Computed values

KSe2Br4 (P1) was studied in r2SCAN+rVV10, where its calculated direct gap Eg^dir equals 1.91 eV.
Ag2CdGeSe2Te2 (C2, no. 5) was studied in hybrid DFT (HSE06), where its calculated direct gap Eg^dir equals 0.80 eV, its calculated Eg (with SOC) equals 0.63 eV and its calculated direct band gap with SOC equals 0.63 eV.
Na3SbSe3 (P2_13, no. 198) was studied in hybrid DFT (HSE06), where its calculated direct gap Eg^dir equals 2.79 eV, its calculated Eg (with SOC) equals 2.61 eV and its calculated direct band gap with SOC equals 2.67 eV.
Mn2O5Sc (Pbam, no. 55) was studied in hybrid DFT (HSE06), where its calculated direct gap Eg^dir equals 3.14 eV.
Within hybrid DFT (HSE06), CaNaNbO4 (Cmcm, no. 63) is found to have a calculated direct gap Eg^dir of 5.83 eV and a calculated Eg (with SOC) of 5.70 eV.
Within hybrid DFT (HSE06), CrCsO6Os (P312, no. 149) is found to have a calculated direct gap Eg^dir of 1.24 eV and a calculated Eg (with SOC) of 1.13 eV.
wurtzite boron nitride was studied in GW (G0W0 from r2SCAN), where its calculated direct gap Eg^dir equals 10.82 eV, its VBM quasiparticle weight Z equals 0.84 and its CBM quasiparticle weight Z equals 0.86. When BN (hexagonal (layered), P63/mmc) is measured, the smallest direct gap is 6.42 eV (film, 300 K, photocurrent excitation spectroscopy).
Within hybrid DFT (HSE06), Rb4S4Zr (P4_2/nmc, no. 137) is found to have a calculated direct gap Eg^dir of 4.15 eV and a calculated Eg (with SOC) of 4.13 eV.
Within hybrid DFT (HSE06), Rb2Tc3Se6 (C2/c) is found to have a calculated direct gap Eg^dir of 1.53 eV and a calculated Eg (with SOC) of 1.51 eV.
C14H14ClN3O (P-1, no. 2) was studied in r2SCAN+rVV10, where its calculated direct gap Eg^dir equals 3.02 eV.
Within hybrid DFT (HSE06), Hg2Mn2SF6 (Fd-3m) is found to have a calculated direct gap Eg^dir of 1.23 eV and a calculated Eg (with SOC) of 1.23 eV.
Within hybrid DFT (HSE06), K2CdZr3S8 (R3m) is found to have a calculated direct gap Eg^dir of 2.20 eV and a calculated Eg (with SOC) of 1.99 eV.